When Y3Sc2AlN6 (P4/mmm) is calculated with DFT (r2SCAN), the calculated band gap E_g is 0.40 eV. When trigonal NaLi₂YP₂ (No. 164) is calculated with r2SCAN0, the calculated band gap E_g is 1.92 eV. Measurements on unstrained CrSi2 (P6222) find a band gap of 0.3 eV (approximate). We ran DD-r2SCANH on C40 CrSi2 (P6222) (+3% uniaxial strain along [11-20]) and found that its calculated band gap E_g is 0.76 eV. When cubic Hf₃TiN (No. 221) is calculated with MVS, the calculated band gap E_g is 0.00 eV. We ran HSE06+D3(BJ) on monoclinic HfTeS₄ (No. 12) and found that its calculated band gap E_g is 1.32 eV. We ran DFT (r2SCAN) on Ag3AlGa2O6 (C2/m) (on the lattice of Na3AlGa2O6) and found that its calculated band gap E_g is 0.75 eV. We ran evGW0@r2SCAN on K2Na2SnO4 (C2/m) (on the lattice of K2Na2PbO4) and found that its calculated band gap E_g is 2.86 eV. When LaCoZn (P-6m2) (on the lattice of LaIrZn) is calculated with LAK, the calculated band gap E_g is 0.00 eV. Experimentally, unstrained SnTiO3 (R-3) has a band gap of 1.82 eV (powder, diffuse reflectance). We ran LC-ωPBE on monoclinic SnTiO₃ (No. 11) (constrained to the PbTiO₃ lattice) and found that its calculated band gap E_g is 8.23 eV. We ran HSEsol on La2Rh3Ge (R-3m) (-4.5% biaxial strain in the (0001) plane, other dimensions held) and found that its calculated band gap E_g is 0.00 eV. We ran DFT (r2SCAN) on orthorhombic lanthanum orthotantalate (No. 36) (+1.5% biaxial strain parallel to (100)) and found that its calculated band gap E_g is 4.04 eV. When rhombohedral BaRh₂Sn (No. 166) is calculated with DFT-LDA, the calculated band gap E_g is 0.00 eV.